DFT results

Crystal; Symmetry; Theory; Result; observed
CdF₇HfRb; Cmcm; DFT (r2SCAN); "ion-clamped dielectric constant 2.22; lowest zone-centre optical mode frequency -41 cm^-1; ω_max(Γ) with LO–TO splitting 599 cm^-1"; -
CsLiPb₂Te₃; R3m; DFT (r2SCAN); "ion-clamped dielectric constant 9.24; lowest zone-centre optical mode frequency 31 cm^-1; ω_max(Γ) with LO–TO splitting 328 cm^-1"; -
Mg2Si; Fm-3m; DFT (r2SCAN); ion-clamped dielectric constant 12.73; electronic permittivity 13.3 (300 K, quoted from Madelung's handbook)
ilmenite sodium metaantimonate; R3̄; DFT (r2SCAN); "ion-clamped dielectric constant 3.10; lowest optical phonon frequency 156 cm^-1; ω_max(Γ) with LO–TO splitting 693 cm^-1; frequency ω for in-phase motion of sodium and its periodic copies 204 cm^-1"; -
La₂O₁₀SrTi₃; Cmcm; DFT (r2SCAN); "ion-clamped dielectric constant 4.95; lowest optical phonon frequency 65 cm^-1; ω_max(Γ) with LO–TO splitting 894 cm^-1"; -
F₄N₂SrTh₂; P3̄m1; DFT (r2SCAN); "ion-clamped dielectric constant 3.87; lowest zone-centre optical mode frequency 74 cm^-1; ω_max(Γ) with LO–TO splitting 637 cm^-1; total hyperbolic bandwidth 333 cm^-1"; -
F₅KTi; P4/m; DFT (r2SCAN); "ion-clamped dielectric constant 2.13; lowest zone-centre optical mode frequency 40 cm^-1; ω_max(Γ) with LO–TO splitting 737 cm^-1; lowest IR-active phonon frequency 97 cm^-1; Δn(0) 1.06"; -
sodium trifluoroberyllate; P2₁2₁2₁; DFT (r2SCAN); ion-clamped dielectric constant 1.79; -